DFT results

TaLaN₂O (No. 69) (ε_[100] = -1.5%, uniaxial) was studied in DFT (PBEsol), where its hole mass (harmonic mean over directions) equals 0.294 m_e, its energy relative to the unstrained cell equals 3.387 meV/atom and its uniaxial stress, positive in tension equals -5.489 GPa. H6InGaN2F6 (Cm) (+2% biaxial strain in the (001) plane) was studied in r2SCAN meta-GGA, where its volume equals 10.1 Å³ per atom. Within r²SCAN+D3(BJ), C₂₀Br₁₄N₄ (No. 2) (external pressure of 3 GPa) (remark: doubtful) is found to have a hole mass (harmonic mean over directions) of 1.752 m_e. MgSn₃O₄ (No. 38) was studied in r2SCAN meta-GGA (remark: doubtful: it includes the strain energy of another functional's geometry), where its formation energy equals -1.64 eV per atom. La2S2HF (P-6m2) (on the lattice of La2Se2HF) was studied in HSE06 hybrid DFT, where its computed band gap equals 3.07 eV. TiNiGe (P-6m2) (on the lattice of TiIrGe) was studied in DFT (PBEsol), where its elastic Debye temperature equals 407.0 K. TiZr2N (Immm) was studied in rSCAN (remark: doubtful: it includes the strain energy of another functional's geometry), where its formation energy equals -1.07 eV per atom. Within HISS, SnAlAuSe₄ (No. 82) is found to have a computed band gap of 1.96 eV. Within DFT-LDA, PbIr (No. 63) is found to have a density of states within about 0.4 eV of the Fermi level of 0.567 states/eV per atom. BaVO3 (Pm-3m) (+3% uniaxial strain along [111]) was studied in DFT (PBEsol), where its lattice constant a equals 3.922 Å, its density equals 6.508 g/cm³, its mean distance to the nearest neighbour equals 2.117 Å, its shortest distance from Ba to its first shell of neighbours equals 2.740 Å, its longest distance from Ba to its first shell of neighbours equals 2.806 Å and its mean transverse strain equals -0.604 %. Experimentally, unstrained BaVO3 (Pm-3m) has a = 3.943 Å (295 K, Rietveld analysis of diffraction data). ZrBi₂Cu₂O₄Se₂ (No. 139) was studied in r²SCAN+rVV10, where its electron effective mass equals 0.22 electron masses. Within DFT (PBEsol), HfPd3Si4 (Pm) is found to have a density of states within about 0.2 eV of the Fermi level of 0.338 states/eV per atom. Within DFT (PBEsol), Ga₂ZnIr₂Co₂Fe (No. 99) is found to have a magnetic moment of 0.60 μB per atom. Within rVV10, C₁₆H₈Br₈GaS₄Se₈ (No. 15) (ε_[001] = +0.5%, uniaxial) is found to have a density of states within about 0.4 eV of the Fermi level of 0.073 states/eV per atom. HgPb₅Se₃Te₃ (No. 156) was studied in GFN1-xTB (tight binding), where its volume equals 27.5 Å³ per atom. Rb₃CsP₂Cl₁₀ (No. 25) was studied in PET-MAD-S 1.6 (machine-learned potential), where its bulk modulus equals 13 GPa. Within rev-vdW-DF2, Ga₄CuIr₃La₂ (No. 115) (+2% isotropic strain within the (110) plane) is found to have a density of states within about 0.2 eV of the Fermi level of 0.693 states/eV per atom. YSO (No. 8) was studied in DFT (PBEsol), where its elastic Debye temperature equals 360.3 K. Within DFT (PBEsol), gadolinium copper oxide (No. 139) is found to have a lattice constant a of 3.858 Å, a lattice constant c of 11.78 Å, a density of 8.370 g/cm³, a mean distance to the nearest neighbour of 2.118 Å, a shortest distance from O to its first shell of neighbours of 1.929 Å and a longest distance from O to its first shell of neighbours of 2.260 Å. In the lab, it shows a = 3.892, c = 11.878 Å (diffraction). Within DFT (PBEsol), CuPt₄Ni₃ (No. 123) is found to have a transverse speed of sound in a polycrystal of 2.425 km/s and an elastic Debye temperature of 344.6 K. Within SG4, CaSnTeO6 (P312) (+3% uniaxial strain along [1-100]) is found to have a hole mass (harmonic mean over directions) of 3.500 m_e, an energy relative to the unstrained cell of 6.106 meV/atom and a uniaxial stress, positive in tension of 4.980 GPa. Within PET-OMat-S (machine-learned potential), Ga₂Ru₄MnMg (No. 123) (P4/mmm atomic arrangement with 33% mixed pairs) is found to have a volume of 13.9 Å³ per atom. CaNiCl6 (R-3) was studied in DFT (PBEsol), where its shear modulus (Hill average) equals 11.91 GPa, its Young's modulus (Hill average) equals 31.79 GPa, its elastic constant C11 equals 46.25 GPa, its elastic constant C12 equals 18.75 GPa and its elastic constant C13 equals 26.60 GPa. Within DFT-LDA, C6H15Cl3CuN2O (Pna21) (at 1.5 GPa) (remark: doubtful: the run may have ended in a false, metastable or unconverged electronic or spin state) is found to have a computed band gap of 0.00 eV. RhLiZnGa (Pm) (+0.75% uniaxial strain along [001]) was studied in r2SCAN meta-GGA, where its volume equals 13.7 Å³ per atom. AuLiCl₂ (No. 166) was studied in SevenNet-0 (machine-learned potential), where its formation energy equals -1.06 eV per atom. Within DFT-LDA, Co₅Ge₃ (No. 65) is found to have a magnetic moment of 0.00 μB per atom. Within SCAN, RhAgK₂Cl₆ (No. 225) is found to have an electron effective mass of 0.44 electron masses. Within DFT-LDA, ZrSnSi2O8 (I-4) (remark: doubtful) is found to have a hole mass (harmonic mean over directions) of 1.576 m_e. Within DFT (PBEsol), Ni₇W (No. 187) is found to have a bulk modulus of 253 GPa. Within HSE06 hybrid DFT, Zn₃STe₂ (No. 21) (ordered, space group P2) is found to have a volume of 23.2 Å³ per atom. Bi₂TiHf₃As₂ (No. 156) was studied in DFT (PBEsol), where its volume equals 21.2 Å³ per atom.